1. Ag5Cd3 in C2/m: r²SCAN+rVV10 formation energy -0.07 eV/atom
2. BiSiTe3 in P-31m, trigonal: r²SCAN+D4 formation energy -0.23 eV/atom
3. TaTiSb in I4/mmm, tetragonal: DFT (LDA) formation energy -0.37 eV/atom
4. Cu2SnTe2S in Cmc21: HSE06+D3 formation energy -0.21 eV/atom
5. Nb4KSb5O18 in Cm, monoclinic: r²SCAN+rVV10 formation energy -2.24 eV/atom
6. Ca3SeO6 in R-3, rhombohedral: DFT (r2SCAN) formation energy -2.35 eV/atom
7. Sr24HfSn3O32 in Pm-3m: r²SCANh formation energy -2.88 eV/atom
8. wolframite-type MoMnO4 in P2/c, monoclinic: r²SCAN+U+rVV10 formation energy -2.07 eV/atom; vs lab value: MoMnO4 (C2/m): formation enthalpy = -284.8 kcal/mol (298 K, solution calorimetry)
9. zinc-blende BeS, non-spin-polarized: r²SCANh formation energy -1.25 eV/atom; vs lab value: BeS (F-43m): formation enthalpy = -233 kJ/mol (298 K, thermochemical tables)
10. AgRb2AsS4 in Fddd, orthorhombic: DFT (r2SCAN) formation energy -0.69 eV/atom
11. Bi7O6F9 in Aem2, orthorhombic: DFT (r2SCAN) formation energy -2.03 eV/atom
12. Fe53Mn in R32, rhombohedral: DFT (r2SCAN) formation energy 0.15 eV/atom
13. Mn3Os2Si3 in P63/mcm: DFT (r2SCAN) formation energy -0.22 eV/atom
14. Ti4C3N in I-43m, cubic, non-spin-polarized: DFT (r2SCAN) formation energy -1.25 eV/atom
15. CuVO7Se2 in P21/c, monoclinic: r²SCAN+U+rVV10 formation energy -1.30 eV/atom
16. CaAgZn in C2/m: OFR2 formation energy -0.29 eV/atom